Simulation summary

Task: estimate the MACE-MPA-0 (machine-learned potential) result for Sn<sub>2</sub>LaNaO<sub>6</sub> (P4/mmm).
Answer: formation energy -2.2 eV per atom

Q: What does GGA-PBEsol give for VHI (P6<sub>3</sub>/mmc)?
A: The density of states within about 0.2 eV of the Fermi level is 1.247 states/eV per atom, the spin polarisation near the Fermi level is 100 % and the largest spin moment on one atom is 2.774 μB.

Task: estimate the HSEsol result for AuInSb<sub>2</sub> (P3m1).
Answer: calculated band gap 0.0 eV

Q: What does GGA-PBEsol give for AuSi2N3 (Cmc21) (+1.2% biaxial strain in the (100) plane)?
A: The energy relative to the unstrained cell is 2.622 meV/atom and the mean in-plane stress, positive in tension is 3.597 GPa.

Q: What does MACE-MPA-0 (machine-learned potential) give for Bi<sub>2</sub>Sn<sub>6</sub>AuCu (C2)?
A: The volume is 27 Å³ per atom.

Task: estimate the GGA-PBEsol result for TiInN2 (P4/mmm).
Answer: elastic constant C13 148.8 GPa, elastic constant C33 289.1 GPa, elastic constant C44 93.97 GPa, Poisson's ratio (Hill average) 0.288, longitudinal speed of sound in a polycrystal 7.085 km/s and transverse speed of sound in a polycrystal 3.867 km/s

Q: What does HSE06@PBE give for beta-Ge<sub>3</sub>N<sub>4</sub> (P6<sub>3</sub>/m)?
A: The calculated band gap is 3.3 eV.

Q: What does HSE06@PBE give for Y<sub>2</sub>LuO<sub>4</sub>Cl (P4/mmm)?
A: The calculated band gap is 3.1 eV.

Task: estimate the PET-OMat-S (machine-learned potential) result for ordered K<sub>1.5</sub>Li<sub>0.5</sub>O (Pn-3m) (external pressure of 16 GPa).
Answer: volume 15 Å³ per atom

Q: What does CHGNet 0.3.0 (machine-learned potential) give for Ni4FeRu3 (R-3m) (at 5 GPa)?
A: The volume is 12 Å³ per atom.

Task: estimate the r2SCAN+rVV10 result for SnGe<sub>4</sub>Si (C2) (remark: doubtful: it includes the strain energy of another functional's geometry).
Answer: formation energy 0.2 eV per atom

Q: What does GGA-PBEsol give for Zr6NiTe2 (P-62m)?
A: The lattice constant a is 7.644 Å, the lattice constant c is 3.662 Å, the density is 7.716 g/cm³, the mean distance to the nearest neighbour is 2.792 Å, the shortest distance from Zr to its first shell of neighbours is 2.590 Å and the longest distance from Zr to its first shell of neighbours is 3.269 Å.

Task: estimate the PET-MAD-S 1.6 (machine-learned potential) result for PdPtTe<sub>2</sub>Se<sub>2</sub> (P3m1).
Answer: elastic constant C44 18.54 GPa

Task: estimate the r2SCAN+D3(BJ) result for SnO<sub>2</sub> (P3<sub>1</sub>21) (remark: doubtful: it includes the strain energy of another functional's geometry).
Answer: energy relative to the P6222 structure -101.3 meV/atom

Q: What does GGA-PBEsol give for Ni<sub>2</sub>Zr (Fd-3m)?
A: The lowest optical phonon at the zone centre (negative if imaginary) is 98.23 cm⁻¹.

Experimentally, Mg0.5Zn0.5O (alloy, P63mc) has a band gap of 4.5 eV (film).
Task: estimate the HSE06@PBE result for ordered Mg<sub>0.5</sub>Zn<sub>0.5</sub>O (Pm).
Answer: calculated smallest direct gap 3.442 eV

Q: What does WC give for ZrSrO<sub>3</sub> (Pm-3m) (in the SrTiO<sub>3</sub> lattice)?
A: The calculated smallest direct gap is 3.463 eV.

Q: What does DFT-LDA give for ordered Sc<sub>0.5</sub>In<sub>0.5</sub>N (P2/m)?
A: The calculated smallest direct gap is 1.298 eV.

Q: What does DFT-LDA give for ordered Ge<sub>0.875</sub>Si<sub>0.125</sub> (P3m1)?
A: The lowest optical phonon at the zone centre (negative if imaginary) is 51.82 cm⁻¹.

Task: estimate the GGA-PBE result for a freestanding sheet of SnZrSe<sub>2</sub>Te<sub>2</sub> (isotropic in-plane strain of -3%) (remark: doubtful).
Answer: work function 5.3 eV

Task: estimate the GGA-PBEsol result for NaBiO3 (R3c) (remark: doubtful).
Answer: hole mass (harmonic mean over directions) 6.596 m_e

Q: What does DFT-LDA give for PtNiGeSi (Pmn21) (remark: doubtful: it includes the strain energy of another functional's geometry)?
A: The formation energy is -0.5 eV per atom.

Q: What does DFT-LDA give for Ni<sub>3</sub>PdGe<sub>4</sub> (Pm) (external pressure of 15 GPa)?
A: The density of states at the Fermi level is 0.241 states/eV per atom.

Q: What does rigid-ion Morse (force field) give for Mg4Zn3O7 (Cm) (-1.5% uniaxial strain along [001])?
A: The energy relative to the unstrained cell is 1.846 meV/atom and the uniaxial stress, positive in tension is -4.157 GPa.